RbTlC₂O₆ (R3̄, No. 148) was studied in HSE, where its unit cell dimension a equals 5.058 angstrom and its lattice parameter c equals 20.17 angstrom.
As measured, BaMg2Bi2 (Al2CaSi2 type, P-3m1) has a density of 5.95 g/cm³ (X-ray density). BaMg₂Bi₂ (Fmmm, No. 69) was studied in HSE, where its unit cell dimension a equals 4.637 angstrom, its lattice parameter c equals 15.04 angstrom, its calculated density equals 6.202 g/cm³, its mean distance to the closest neighbouring atom equals 3.125 angstrom and its mean Ba–neighbor distance (8 nearest neighbors) equals 3.803 angstrom.
Measurements on NiF2 (P42/mnm) find a = 4.651, c = 3.084 Å (tetragonal). rutile nickel fluoride was studied in r²SCAN, where its unit cell dimension a equals 4.649 angstrom and its lattice parameter c equals 3.061 angstrom.
S incorporated on the As sublattice (SAs) in Rb₂GeAs₂ (Ibam, No. 72) (1/12 substitution) was studied in HSE, where its unit cell dimension a equals 7.344 angstrom, its unit-cell parameter b equals 13.91 angstrom, its lattice parameter c equals 6.678 angstrom and its volume change per atom equals 0.128 %.
Cs incorporated on the K sublattice (CsK) in KIBr₆ (C2/m, No. 12) (1/4 substitution) was studied in GGA-PBEsol, where its unit cell dimension a equals 8.511 angstrom, its unit-cell parameter b equals 11.61 angstrom, its lattice parameter c equals 6.503 angstrom, its ⟨d_NN⟩ (dopant site, 6-fold coordination) equals 3.561 angstrom and its volume change per atom equals 0.915 %.
Sn incorporated on the Ga sublattice (SnGa) in La₂Ni₃Ga₂ (P2₁/m, No. 11) (1/8 substitution) was studied in r²SCAN, where its unit cell dimension a equals 4.110 angstrom, its unit-cell parameter b equals 7.070 angstrom, its lattice parameter c equals 9.319 angstrom, its ⟨d_NN⟩ (dopant site, 5-fold coordination) equals 2.659 angstrom and its volume change per atom equals 1.653 %.
Within r²SCAN, Zr₃Nb₂N₅ (C2/m, No. 12) is found to have a unit cell dimension a of 10.68 angstrom, a unit-cell parameter b of 3.193 angstrom, a lattice parameter c of 7.769 angstrom, a calculated density of 7.612 g/cm³, a mean distance to the closest neighbouring atom of 2.225 angstrom and a lattice parameter β (conventional cell) of 119.2 °.
BaCuZnAl (R3m, No. 160) was studied in r²SCAN, where its unit cell dimension a equals 4.346 angstrom and its lattice parameter c equals 17.61 angstrom.
P incorporated on the N sublattice (PN) in Zr₄AlN₂ (Cmcm, No. 63) (12.5% P substitution) was studied in r²SCAN, where its unit cell dimension a equals 3.417 angstrom, its unit-cell parameter b equals 11.33 angstrom, its lattice parameter c equals 11.86 angstrom, its ⟨d_NN⟩ (dopant site, 6-fold coordination) equals 2.498 angstrom and its volume change per atom equals 3.457 %.
Within HSE, Ag₂CdSiTe₄ (I4̄2m, No. 121) is found to have a unit cell dimension a of 6.298 angstrom, a lattice parameter c of 12.76 angstrom, a calculated density of 5.684 g/cm³, a mean distance to the closest neighbouring atom of 2.638 angstrom and a shortest interatomic distance of 2.531 angstrom.
Within r²SCAN, As incorporated on the N sublattice (AsN) in MgZr₃N (Pmmm, No. 47) (1/6 substitution) is found to have a unit cell dimension a of 3.388 angstrom, a unit-cell parameter b of 4.563 angstrom, a lattice parameter c of 6.485 angstrom, a ⟨d_NN⟩ (dopant site, 6-fold coordination) of 2.525 angstrom and a volume change per atom of 4.807 %.
Within r²SCAN, Sb substituting for Se (site 1 of 3) in Hg5ZnS3Se3 (P3m1) (1 in 9) is found to have a unit cell dimension a of 4.204 angstrom, a lattice parameter c of 21.04 angstrom, a ⟨d_NN⟩ (dopant site, 4-fold coordination) of 2.708 angstrom and a volume change per atom of 0.838 %.
Al₅S₈ (F4̄3m, No. 216) was studied in r²SCAN, where its unit cell dimension a equals 9.884 angstrom, its calculated density equals 2.693 g/cm³, its mean distance to the closest neighbouring atom equals 2.326 angstrom and its shortest interatomic distance equals 2.284 angstrom.
Pb substituting for Ba in Ba2ZnReO6 (Fm-3m) (1 in 8) was studied in r²SCAN, where its unit cell dimension a equals 8.085 angstrom, its ⟨d_NN⟩ (dopant site, 12-fold coordination) equals 2.840 angstrom and its volume change per atom equals -0.561 %.
Within r²SCAN, C incorporated on the N sublattice (CN) in Zr₂TiMo₃N₆ (P312, No. 149) (1/18 substitution) (remark: doubtful: the cells may differ in a second way, such as a distortion that only some of them made, so their differences needn't come from the stated change) is found to have a unit cell dimension a of 5.124 angstrom, a lattice parameter c of 5.696 angstrom, a ⟨d_NN⟩ (dopant site, 6-fold coordination) of 2.204 angstrom and a volume change per atom of 1.036 %.
In experiments on V2O3 (R-3c), a = 4.952, c = 14.002 Å (diffraction) and the density is 4.843 g/cm³ (corundum). Within r²SCAN, karelianite (vanadium sesquioxide) is found to have a unit cell dimension a of 4.982 angstrom, a lattice parameter c of 14.04 angstrom, a calculated density of 4.949 g/cm³, a mean distance to the closest neighbouring atom of 1.973 angstrom and a mean V–neighbor distance (6 nearest neighbors) of 2.021 angstrom.